Simulation summary

When strontium telluride (P6₃/mmc) (P = 3 GPa) is calculated with HSE06, the calculated band gap is 2.5 eV. In the lab, SrTe (Fm-3m) at ambient pressure shows a smallest direct gap of 3.6 eV (optical spectroscopy).
When BiSb₃Te₆ (Cm) is calculated with r²SCAN+D3(BJ), the highest zone-centre vibration of the computed cell is 170.9 cm⁻¹ and the energy of mixing from Bi2Te3 and Sb2Te3 in the R3m structure is 1.284 meV/atom.
We ran HSE06+D3 on NbSe₂Br₂ (C2/m) (at the lattice parameters of NbSe₂I₂) and found that its lowest optical phonon at the zone centre (negative if imaginary) is 40.64 cm⁻¹.
We ran HSE06 on theta-manganese mononitride (I4/mmm) (ε_[110] = -1.5%, uniaxial) and found that its net moment is 0.0 μB/atom.